Computed values

* vacancy-ordered double perovskite cesium hexachlorostannate: r2SCAN+SOC (remark: without LO-TO splitting) highest zone-center phonon frequency 299 cm-1; vs observed: highest zone-centre phonon 308 cm⁻¹ (vacancy-ordered double perovskite, powder, Raman spectroscopy)
* orthorhombic silica (P2_12_12_1, no. 19), +1.5% equibiaxial strain in (100): PET-OMAD-S (machine-learned potential) volume 15.5 Å³/atom; vs observed: unstrained SiO2 (P212121): volume 15.57 Å³/atom (diffraction)
* tetragonal GaTlSeTe (P4/mbm, no. 127): PBE mean electron effective mass 0.40 m_e
* Ti4TaC2N3 (R3m): PBEsol formation energy -1.45 eV/atom
* In4GaSb3As2 (Imm2): PBE+D3(BJ) (remark: doubtful: it includes the strain energy of another functional's geometry) formation energy -0.10 eV/atom
* rhombohedral gallium phosphide (R-3m, no. 166): r2SCAN+D4 volume 20.1 Å³/atom; vs observed: GaP (F-43m): volume 20.24 Å³/atom (diffraction)
* monoclinic Sn2Ge3 (Cm, no. 8): r2SCAN formation energy 0.04 eV/atom
* Ag2Cu3InSn2 (Pm), +1% biaxial strain in the (100) plane: r2SCAN lattice constant a 5.309 Å, lattice constant b 4.234 Å, lattice constant c 6.529 Å, density 8.663 g/cm³, mean distance to the nearest neighbour 2.651 Å, shortest distance from Cu to its first shell of neighbours 2.507 Å
* orthorhombic AlGaNSb (Pmm2, no. 25): PBE density 5.095 g/cm³, mean distance to the nearest neighbour 2.159 Å, lattice constant a 3.295 Å, lattice constant b 4.024 Å, lattice constant c 5.713 Å, mean distance from the Sb site to its 4 nearest neighbours 2.720 Å
* monoclinic titanium orthosilicate (P2, no. 3), +1.2% equibiaxial strain in (001): revTPSS calculated band gap 3.93 eV
* hexagonal TaSiC2 (P6_3mc, no. 186), +2.4% equibiaxial strain in (0001): PBEsol lattice constant a 3.282 Å, lattice constant c 10.78 Å, density 7.697 g/cm³, mean distance to the nearest neighbour 1.977 Å, shortest distance from Si to its first shell of neighbours 1.950 Å, longest distance from Si to its first shell of neighbours 1.955 Å
* ScSbSeTe2, sheet, on the lattice of AsSbSeTe2: PBE mean distance to the nearest neighbour 2.776 Å, height between the outermost atoms 7.102 Å, mean distance from the Sc site to its 6 nearest neighbours 2.853 Å